First-principles data

Within r2SCAN meta-GGA, RbNaCrO4 (P31c) is found to have a formation energy from the elements of -2.08 eV/atom.
Within r2SCAN+rVV10, the (110) surface of clausthalite (PbSe) is found to have a surface energy per unit area of 0.48 J/m^2.
Ni3Ga4P6O24 (P-1) (temperature: 300, grain: 20) was studied in Boltzmann equation in PET-OMat, on a structure that the potential relaxed and DFT didn't, where its average lattice thermal conductivity at 300 K from the Boltzmann transport equation with a machine-learned potential equals 2.04 W/mK, its lattice thermal conductivity (LTC) along the highest-LTC direction, MLFF-based BTE, 300 K equals 2.60 W/mK, its lattice thermal conductivity along the least conductive direction at 300 K (BTE, machine-learned potential) equals 1.48 W/mK, its ratio of maximum to minimum directional lattice thermal conductivity at 300 K from the Boltzmann transport equation with a machine learning interatomic potential equals 1.76, its directionally averaged lattice thermal conductivity κ$_{L}$ of the isotopically pure crystal at 300 K from the phonon BTE with an ML potential equals 2.04 W/mK and its avg. phonon linewidth/frequency (300 K, BTE, ML potential) equals 2.59 %.
Within r2SCAN's bands fitted to HSE06's (with spin-orbit coupling), AlCu$_{2}$BSe$_{4}$ (I-4, no. 82) is found to have an input bandgap (HSE06+SOC) of 2.59 eV.
Within r2SCAN meta-GGA, PtSrLi$_{4}$ (Pmma, no. 51) is found to have an rms group velocity of electrons at the Fermi energy of 5.26 10⁵ m/s, an a-axis plasma frequency of 4.06 eV, a plasma frequency along the b axis of 3.44 eV and a plasma energy along the c direction of 3.24 eV.
Cu$_{4}$ZrSi$_{2}$ (R-3m, no. 166) was studied in r2SCAN meta-GGA, where its formation energy from the elements equals -0.35 eV/atom.
ScSbSe$_{2}$ (R-3m, no. 166) was studied in r2SCAN+rVV10, where its ρ equals 5.11 g cm⁻³, its E$_{compound}$ − E$_{competing}$ phases equals 174 meV/atom, its cohesive energy per atom equals 4.22 eV/atom and its DOS(E$_{F}$) equals 0.18 per eV per atom.
Within r2SCAN meta-GGA, Al$_{5}$Cu$_{2}$Ac (Immm, no. 71) is found to have a magnetization M of 0.00 μB/atom.
The (31-1) surface of SnMgNa$_{2}$Te$_{4}$ (C2, no. 5) was studied in r2SCAN+rVV10, where its surface energy per unit area equals 0.40 J/m^2.
Within r2SCAN meta-GGA, trigonal NbLiO$_{3}$ is found to have a ρ of 4.64 g cm⁻³, an E$_{compound}$ − E$_{competing}$ phases of -27 meV/atom and a cohesive energy per atom of 6.10 eV/atom. When NbLiO3 (R3c) is measured, the density is 4.7 g/cm³ (point group 3m, single crystal).
Within r2SCANh, ThCaN$_{2}$ (R-3m, no. 166) is found to have an optical permittivity ε$_{opt}$ of 6.43, a frequency of the lowest Γ-point optical mode of 126 cm^-1 and a frequency of the highest optical mode at the Γ point (LO–TO splitting included) of 566 cm^-1.
Al$_{2}$Cu$_{2}$Te$_{3}$S (C2, no. 5) was studied in a thermal average over PBEsol's bands (fitted to HSE06's, with spin-orbit coupling), where its hole transport effective mass m*$_{σ}$ from HSE06 bands equals 0.523 m0.
SnZn$_{2}$GeP$_{4}$ (I-4, no. 82) was studied in Boltzmann equation in the hybrid HSE06, where its off-diagonal share of the lattice thermal conductivity at 300 K in an HSE06 BTE calculation equals 0.24 %, its ratio of maximum to minimum directional lattice thermal conductivity at 300 K from the Boltzmann transport equation with HSE06 equals 1.01, its HSE06-BTE phonon thermal conductivity at 300 K, minimised over all directions equals 32.85 W/mK, its average fractional linewidth Γ/ω at T = 300 K from the HSE06 phonon BTE equals 0.64 % and its Tr(κ$_{ph}$)/3 at 300 K at the HSE06 level equals 33.0 W/mK.
Within r2SCAN meta-GGA, GaNi$_{2}$Sc (Fm-3m, no. 225) is found to have an average volume per atom of 13.4 Å3/atom. In the lab, it shows a volume of 13.67 Å³/atom (diffraction).
Within HSE06 hybrid DFT, Ga$_{2}$Mg$_{3}$P$_{4}$ (C2/c, no. 15) is found to have a calculated bandgap energy of 1.34 eV.
Cu$_{2}$Ge$_{3}$O$_{8}$ (C2/m, no. 12) was studied in r2SCAN+U, where its maximum atomic magnetic moment μ$_{max}$ equals 0.73 μ_B, its saturation magnetization equals 0.00 T and its E(lowest non-FM order) − E(FM) equals -3 meV per magnetic atom.